Calculated properties

We ran HSE on FeCu2Ga4 (I4/mmm) (remark: without LO-TO splitting) and found that its ω_max(Γ) is 295 cm^-1.

We ran HSE on BeCdHgS3 (Cm) and found that its calculated bandgap is 1.8 eV.

When Pd5InSe (P4/mmm, No. 123) is calculated with GGA-PBEsol, the cell volume per atom is 16 A^3/atom.

We ran rigid-ion Morse (force field) on scandium monosilicate (Cmc21, No. 36) (remark: without LO-TO splitting) and found that its ω_max(Γ) is 941 cm^-1.

When K6Ag2IBr3 (C2) is calculated with HISS, the lowest Γ-point phonon frequency excluding acoustic modes (imaginary reported as negative) is 29.51 cm^-1.

We ran HSE on chromium monoboride (Pnma, No. 62) and found that its lowest Γ-point phonon frequency excluding acoustic modes (imaginary reported as negative) is 150.5 cm^-1.

We ran r²SCAN on Ga3AlSb4 (P3m1, No. 156) and found that its lowest Γ-point phonon frequency excluding acoustic modes (imaginary reported as negative) is 38.37 cm^-1, its κ_l,avg (300 K) is 31.95 W/m·K, its in-plane (⊥ c) lattice thermal conductivity at room temperature is 34.17 W/m·K, its lattice thermal conductivity parallel to c (300 K) is 27.50 W/m·K and its average κ_L at room temperature (isotopically pure) is 32.59 W/m·K.

When AgHg2Cu3 (P-3m1, No. 164) is calculated with HSE (remark: without LO-TO splitting), the ω_max(Γ) is 160 cm^-1.

We ran PET-OMAD-S (machine-learned potential) on SnPbGe4 (Imm2, No. 44) and found that its lowest Γ-point phonon frequency excluding acoustic modes (imaginary reported as negative) is 32.49 cm^-1.

We ran optB86b-vdW on AuAg2In (I4/mmm, No. 139) and found that its formation enthalpy is -0.1 eV/atom.

We ran r²SCAN on Mg2InGa (P4/mmm, No. 123) (remark: doubtful) and found that its average Fermi velocity is 10.96 10⁵ m/s.

When MgHgSi2P4 (I-4, No. 82) is calculated with GGA-PBEsol, the lowest Γ-point phonon frequency excluding acoustic modes (imaginary reported as negative) is 64.43 cm^-1, the ε_∞ (isotropic average) is 11.21, the κ_l,avg (300 K) is 6.325 W/m·K, the in-plane (⊥ c) lattice thermal conductivity at room temperature is 6.613 W/m·K, the lattice thermal conductivity parallel to c (300 K) is 5.747 W/m·K and the average κ_L at room temperature (isotopically pure) is 6.393 W/m·K.

When Sn3Ge8Si (P3m1, No. 156) is calculated with optB88-vdW, the calculated bandgap is 0.0 eV.

We ran PET-MAD-S 1.6 (machine-learned potential) on Ta3Ru2In3 (P-62m, No. 189) and found that its C44 is 59.34 GPa, its ν (Hill average) is 0.328, its polycrystalline longitudinal sound velocity is 4.357 km/s, its polycrystalline transverse sound velocity is 2.206 km/s and its Debye temperature from elastic wave velocities is 280.6 K.

When CoPt8 (I4/mmm, No. 139) (+0.75% biaxial strain parallel to (001)) is calculated with r²SCAN, the strain perpendicular to the (001) plane is -0.976 %.

We ran HSE on Mg4NbS5 (I4/m, No. 87) and found that its formation enthalpy is -1.3 eV/atom.

When Pt2CuGa (Cmmm) is calculated with r²SCAN, the cell volume per atom is 14 A^3/atom.

We ran r²SCAN on RbNa2H3 (Immm, No. 71) and found that its reciprocal of the direction-averaged inverse hole effective mass is 1.746 mₑ.

When Mg2Bi2S4IBr (Cm) is calculated with r2SCANh, the cell volume per atom is 25 A^3/atom.

When zinc(II) oxide (P3m1, No. 156) is calculated with r²SCAN (remark: without LO-TO splitting), the ω_max(Γ) is 560 cm^-1. Measurements on ZnO (P63mc) find a highest zone-centre phonon of 552 cm⁻¹ (the silent B1 mode, at 10 K, by inelastic neutron scattering, on a single crystal).

When rock-salt strontia (Fm-3m, No. 225) (shear strain of +1.2% between the [001] and [110] directions) is calculated with r²SCAN, the strain energy is 0.449 meV/atom and the shearing stress is 0.658 GPa.

When HgMg3S2Te2 (P3m1, No. 156) is calculated with DFT-LDA, the electron band mass is 0.12 mₑ.

We ran DFT-LDA on Tl3TeI (C2/m) (remark: doubtful: it includes the strain energy of another functional's geometry) and found that its formation enthalpy is -0.4 eV/atom.

When Cd2Zn3O5 (Cm, No. 8) is calculated with HSE, the min. Zn–1NN distance is 1.962 angstrom and the maximum first-shell Zn–neighbour separation r_max is 2.004 angstrom.

We ran GGA-PBEsol on Rb2AuBr (P4/mmm) (remark: doubtful) and found that its electron band mass is 0.38 mₑ.

When MgScPtAg (F-43m, No. 216) is calculated with GGA-PBEsol, the cell volume per atom is 17 A^3/atom.

When zirconium tungstate (P-3m1, No. 164) is calculated with r2SCAN+rVV10 (remark: doubtful: it relaxed to a cell whose proportions differ from the given one's by over 8%), the electron band mass is 0.80 mₑ.

We ran r²SCAN on NbW3 (Immm, No. 71) and found that its average DOS within approximately ±0.2 eV of the Fermi level is 0.353 states/eV per atom, its average Fermi velocity is 8.249 10⁵ m/s, its direction-averaged ω_p is 6.886 eV and its (ρλ)_avg over directions is 10.05 10⁻¹⁶ Ω m².

When aluminium niobate (F-43m, No. 216) is calculated with GGA-PBEsol, the cell volume per atom is 24 A^3/atom.

We ran WC on Rb2SCl6 (Fm-3m) and found that its calculated lowest direct bandgap is 2.363 eV.

We ran HSE on NaAgIn2S4 (I-4, No. 82) (with the lattice vectors of NaAgGa2S4) and found that its lowest Γ-point phonon frequency excluding acoustic modes (imaginary reported as negative) is 15.55 cm^-1.

When Ag2HgGeSe2Te2 (Fmm2, No. 42) (-3% uniaxial strain parallel to [100]) is calculated with SG4, the strain energy is 2.715 meV/atom and the uniaxial stress (tension positive) is -1.012 GPa.